Computed values

Task: estimate the GW (G0W0 from r2SCAN) result for BaSbO3 [R-3].
Answer: calculated E_g^dir 2.988 eV
In experiments on BaSbO3 (breathing-distorted cubic perovskite, Fm-3m), the smallest direct gap is 2.54 eV (powder, 300 K, diffuse reflectance spectroscopy).

Q: What does PET-MAD-S 1.6+D3(BJ) (machine-learned potential) give for Ga4AlSb5 [R3m]?
A: The incompressibility is 52 GPa.